Simulation summary

Calculations on Ag3Cd2PO6 [C2/m] with HSE06 yield a calculated direct band gap of 1.629 eV. Calculations on orthorhombic Ag2ZnGeSe4 [Pmn21, orthorhombic] with GW (G0W0 from r²SCAN) yield a calculated direct band gap of 0.922 eV. With TM, we obtain for rhombohedral In3VO7 [R3m, rhombohedral] (under biaxial strain of -1% in the (0001) plane) a calculated direct band gap of 2.784 eV. Experiment gives unstrained TeO2 (Pbca) an optical gap of 3.7 eV (optical absorption). With HSE06+D3, we obtain for beta-TeO2 [Pbca, orthorhombic] ((001) in-plane biaxial strain of -4.5%, no out-of-plane cell relaxation) a calculated direct band gap of 3.187 eV, a strain energy of 22.79 meV per atom and a half-trace of the in-plane stress tensor (compression negative) of -5.423 GPa. With HSE06+D3(BJ), we obtain for triclinic C8H20Cu2I2N4S4 [P-1, triclinic] (at 2 GPa) a calculated direct band gap of 3.176 eV. With PBEsol, we obtain for rhombohedral ordered Hg0.25Zn0.75S0.5Se0.5 [R3m, rhombohedral] (under biaxial strain of -1% in the (0001) plane) (remark: doubtful: the gap is so narrow that the bands may be crossed or inverted) a calculated direct band gap of 0.069 eV. Calculations on Rb2K2AgAuP2 [Pm] (-0.75% biaxial strain in the (010) plane) with M06 yield a calculated direct band gap of 2.432 eV. With optB88-vdW, we obtain for rhombohedral NaAg2InCl6 [R3, rhombohedral] a calculated direct band gap of 1.866 eV.